First-principles data

| crystal | symmetry | system | theory | result | experiment |
|---|---|---|---|---|---|
| CaBe2Ge2-type ThNi2P2 | - | - | r2SCAN meta-GGA | a-axis lattice constant 4.107 Å; c-axis lattice parameter 8.957 Å; ρ 9.044 g/cm^3; nearest-neighbor distance averaged over all atoms 2.454 Å; shortest P–neighbor distance in the first coordination shell 2.278 Å; longest center-to-vertex distance in the P coordination polyhedron 2.351 Å | a = 4.085, c = 9.08 Å (Guinier X-ray powder diffraction) |
| monoclinic MnFeNi | Cm | +0.75% [010] uniaxial strain | DFT (PBE) | a-axis lattice constant 4.322 Å; b-axis lattice constant 2.520 Å; c-axis lattice parameter 6.092 Å; ρ 8.482 g/cm^3; nearest-neighbor distance averaged over all atoms 2.452 Å; shortest Fe–neighbor distance in the first coordination shell 2.433 Å | - |
| orthorhombic tungsten(IV) telluride | Pmn21 | - | PBE+D3(BJ) | a-axis lattice constant 3.489 Å; b-axis lattice constant 6.268 Å; c-axis lattice parameter 13.56 Å; ρ 9.831 g/cm^3; nearest-neighbor distance averaged over all atoms 2.747 Å | a = 3.496, b = 6.282, c = 14.073 Å (orthorhombic Td, earlier experimental lattice parameter, on the paper's own axes), density = 9.44 g/cm³ (orthorhombic) |
| matlockite PbFCl | - | pressure: 4 GPa | r2SCAN meta-GGA | a-axis lattice constant 4.036 Å; c-axis lattice parameter 7.066 Å; ρ 7.548 g/cm^3; nearest-neighbor distance averaged over all atoms 2.678 Å; shortest Pb–neighbor distance in the first coordination shell 2.501 Å; longest center-to-vertex distance in the Pb coordination polyhedron 2.501 Å | PbFCl (matlockite, P4/nmm) at ambient pressure: a = 4.106, c = 7.23 Å, density = 7.05 g/cm³ |
| V2Co9Ni3As7 | P-6 | - | DFT (PBE) | a-axis lattice constant 9.304 Å; c-axis lattice parameter 3.568 Å | - |
| monoclinic silicon(IV) selenide | C2 | ε_biax = +2% in the (001) plane | DFT (PBEsol) | a-axis lattice constant 8.874 Å; b-axis lattice constant 10.28 Å; c-axis lattice parameter 8.440 Å; ρ 3.257 g/cm^3; nearest-neighbor distance averaged over all atoms 2.300 Å; shortest Si–neighbor distance in the first coordination shell 2.276 Å | unstrained SiSe2 (Ibam): density = 3.65 g/cm³ |
| hexagonal Ti6SeS5 | P-6m2 | ε_biax = +0.75% in the (0001) plane | DFT (PBEsol) | a-axis lattice constant 3.255 Å; c-axis lattice parameter 19.33 Å; ρ 4.929 g/cm^3; nearest-neighbor distance averaged over all atoms 2.464 Å; shortest Ti–neighbor distance in the first coordination shell 2.445 Å; longest center-to-vertex distance in the Ti coordination polyhedron 2.565 Å | - |
| monoclinic Ga3AlN4 | Cm | - | DFT (PBEsol) | a-axis lattice constant 11.66 Å; b-axis lattice constant 3.166 Å; c-axis lattice parameter 5.480 Å; ρ 5.435 g/cm^3; nearest-neighbor distance averaged over all atoms 1.920 Å; lattice parameter β (conventional cell) 118.0 deg | - |
| rhombohedral gallium monophosphide | R-3m | - | DFT (PBEsol) | a-axis lattice constant 3.827 Å; c-axis lattice parameter 19.07 Å; ρ 4.148 g/cm^3; nearest-neighbor distance averaged over all atoms 2.286 Å; shortest P–neighbor distance in the first coordination shell 2.203 Å; longest center-to-vertex distance in the P coordination polyhedron 2.368 Å | GaP (cubic -43m, F-43m): density = 4130 kg/m³ |
| InGaN2 | Cm | -1.5% uniaxial strain along [001] | DFT (PBEsol) | a-axis lattice constant 5.844 Å; b-axis lattice constant 10.11 Å; c-axis lattice parameter 5.348 Å; ρ 6.701 g/cm^3; nearest-neighbor distance averaged over all atoms 1.990 Å; shortest N–neighbor distance in the first coordination shell 1.925 Å | - |
| monoclinic Pt3TeSSe4 | Cm | - | r2SCAN+D3(BJ) | a-axis lattice constant 12.34 Å; b-axis lattice constant 3.752 Å; c-axis lattice parameter 8.412 Å; ρ 9.137 g/cm^3; nearest-neighbor distance averaged over all atoms 2.492 Å; lattice parameter β (conventional cell) 98.14 deg | - |
| hexagonal Zr3Si3P8 | P-6 | pressure: 10 GPa | DFT (PBEsol) | a-axis lattice constant 9.005 Å; c-axis lattice parameter 3.341 Å; ρ 4.286 g/cm^3; nearest-neighbor distance averaged over all atoms 2.301 Å; shortest P–neighbor distance in the first coordination shell 2.192 Å; longest center-to-vertex distance in the P coordination polyhedron 2.664 Å | - |
| orthorhombic W3MoO12 | Amm2 | +2.4% [010] uniaxial strain | r2SCAN meta-GGA | a-axis lattice constant 5.249 Å; b-axis lattice constant 10.88 Å; c-axis lattice parameter 7.916 Å; ρ 6.170 g/cm^3; nearest-neighbor distance averaged over all atoms 1.826 Å; shortest O–neighbor distance in the first coordination shell 1.724 Å | - |
| GeBi2STe3 | - | 2D sheet | DFT-LDA | a-axis lattice constant 4.143 Å; nearest-neighbor distance averaged over all atoms 2.884 Å; vertical distance between the top and bottom atoms 10.51 Å; shortest Ge–neighbor distance in the first coordination shell 2.775 Å; longest center-to-vertex distance in the Ge coordination polyhedron 2.980 Å | - |
| In3GaN4 | Pm | - | DFT (PBEsol) | a-axis lattice constant 5.588 Å; b-axis lattice constant 3.439 Å; c-axis lattice parameter 5.991 Å; ρ 6.782 g/cm^3; nearest-neighbor distance averaged over all atoms 2.049 Å; lattice parameter β (conventional cell) 90.10 deg | - |
| hexagonal HfMoN2 | P-6m2 | ε_biax = +1.5% in the (11-20) plane | DFT (PBEsol) | a-axis lattice constant 3.003 Å; c-axis lattice parameter 5.593 Å; ρ 11.66 g/cm^3; nearest-neighbor distance averaged over all atoms 2.184 Å; shortest Hf–neighbor distance in the first coordination shell 2.271 Å; longest center-to-vertex distance in the Hf coordination polyhedron 2.281 Å | - |
| orthorhombic NbMoSe4 | Pmma | pressure: 2 GPa | rVV10 | a-axis lattice constant 12.64 Å; b-axis lattice constant 3.404 Å; c-axis lattice parameter 5.905 Å; ρ 6.599 g/cm^3; nearest-neighbor distance averaged over all atoms 2.582 Å; mean distance d_avg of the 3 nearest atoms from the Se site 2.592 Å | - |
| Li2NbAsO6 | R3 | +1.5% uniaxial strain along [0001] | DFT (PBEsol) | a-axis lattice constant 5.045 Å; c-axis lattice parameter 14.19 Å; ρ 4.424 g/cm^3; nearest-neighbor distance averaged over all atoms 1.907 Å; shortest Nb–neighbor distance in the first coordination shell 1.915 Å; longest center-to-vertex distance in the Nb coordination polyhedron 2.080 Å | - |
| Zr2InC MAX phase | P63/mmc | - | r2SCAN meta-GGA | a-axis lattice constant 3.363 Å; c-axis lattice parameter 15.04 Å; ρ 6.971 g/cm^3; nearest-neighbor distance averaged over all atoms 2.523 Å; shortest In–neighbor distance in the first coordination shell 3.183 Å; longest center-to-vertex distance in the In coordination polyhedron 3.363 Å | a = 3.34, c = 14.91 Å (MAX phase), density = 7.1 g/cm³ (theoretical density from lattice parameters) |
| trigonal Al3B3N4As2 | P3m1 | pressure: 1.5 GPa | r2SCAN+D3(BJ) | a-axis lattice constant 2.937 Å; c-axis lattice parameter 20.03 Å; ρ 3.543 g/cm^3; nearest-neighbor distance averaged over all atoms 1.837 Å; shortest As–neighbor distance in the first coordination shell 2.039 Å; longest center-to-vertex distance in the As coordination polyhedron 2.504 Å | - |
| tetragonal Co3Pt2Pd | P4/mmm | -1.6% [110] uniaxial strain | DFT (PBEsol) | a-axis lattice constant 2.639 Å; c-axis lattice parameter 11.03 Å; ρ 14.57 g/cm^3; nearest-neighbor distance averaged over all atoms 2.601 Å; shortest Co–neighbor distance in the first coordination shell 2.599 Å; longest center-to-vertex distance in the Co coordination polyhedron 2.640 Å | - |
| tetragonal Pb2TiTaO6 | P4/mmm | - | DFT (PBEsol) | a-axis lattice constant 3.989 Å; c-axis lattice parameter 7.987 Å; ρ 9.659 g/cm^3; nearest-neighbor distance averaged over all atoms 2.135 Å; shortest Pb–neighbor distance in the first coordination shell 2.693 Å; longest center-to-vertex distance in the Pb coordination polyhedron 2.957 Å | - |
| monoclinic CSi2N4 | P21/m | - | DFT (PBEsol) | a-axis lattice constant 7.194 Å; b-axis lattice constant 2.757 Å; c-axis lattice parameter 7.288 Å; ρ 3.273 g/cm^3; nearest-neighbor distance averaged over all atoms 1.576 Å; lattice parameter β (conventional cell) 119.3 deg | - |
| trigonal TaNbCN | P3m1 | ε_biax = +2.4% in the (11-20) plane | DFT (PBEsol) | a-axis lattice constant 3.279 Å; c-axis lattice parameter 5.991 Å; ρ 9.177 g/cm^3; nearest-neighbor distance averaged over all atoms 2.046 Å; shortest Nb–neighbor distance in the first coordination shell 2.061 Å; longest center-to-vertex distance in the Nb coordination polyhedron 2.123 Å | - |
| trigonal GeBi3SbTe7 | P3m1 | - | rVV10 | a-axis lattice constant 4.437 Å; c-axis lattice parameter 24.22 Å; ρ 6.892 g/cm^3; nearest-neighbor distance averaged over all atoms 3.110 Å | - |
| cubic InBSeF4 | F-43m | - | DFT (PBE) | a-axis lattice constant 7.401 Å; ρ 4.598 g/cm^3; nearest-neighbor distance averaged over all atoms 1.891 Å | - |
| rhombohedral CdCrSe2 | R3m | +2% [11-20] uniaxial strain | DFT (PBEsol) | a-axis lattice constant 4.144 Å; c-axis lattice parameter 20.42 Å; ρ 5.212 g/cm^3; nearest-neighbor distance averaged over all atoms 2.517 Å; shortest Cd–neighbor distance in the first coordination shell 2.616 Å; longest center-to-vertex distance in the Cd coordination polyhedron 2.645 Å | - |
| tetragonal TaNb | P4/nmm | ε_biax = -3% in the (001) plane | DFT (PBE) | a-axis lattice constant 3.214 Å; c-axis lattice parameter 13.74 Å; ρ 12.82 g/cm^3; nearest-neighbor distance averaged over all atoms 2.845 Å; shortest Ta–neighbor distance in the first coordination shell 2.848 Å; longest center-to-vertex distance in the Ta coordination polyhedron 2.858 Å | - |
| orthorhombic LiCaN | Pnma | ε_biax = +1% in the (001) plane | DFT (PBEsol) | a-axis lattice constant 8.497 Å; b-axis lattice constant 3.666 Å; c-axis lattice parameter 5.447 Å; ρ 2.389 g/cm^3; nearest-neighbor distance averaged over all atoms 2.199 Å; shortest Li–neighbor distance in the first coordination shell 2.085 Å | LiCaN (Pnma): a = 8.471, b = 3.676, c = 5.537 Å (single crystal, single-crystal diffraction, on the paper's own axes) |
| monoclinic PtPdSe3S | P21 | -3% [010] uniaxial strain | rev-vdW-DF2 | a-axis lattice constant 5.816 Å; b-axis lattice constant 5.507 Å; c-axis lattice parameter 8.137 Å; ρ 7.273 g/cm^3; nearest-neighbor distance averaged over all atoms 2.373 Å; shortest Pd–neighbor distance in the first coordination shell 2.442 Å | - |
| rhombohedral Hf13Cr6Fe7 | R-3m | - | DFT (PBE) | a-axis lattice constant 5.022 Å; c-axis lattice parameter 57.66 Å | - |
| tetragonal LaMnZn2 | P4/mmm | ferromagnetically ordered | DFT (PBEsol) | a-axis lattice constant 3.196 Å; c-axis lattice parameter 7.170 Å; ρ 7.358 g/cm^3; nearest-neighbor distance averaged over all atoms 2.762 Å | - |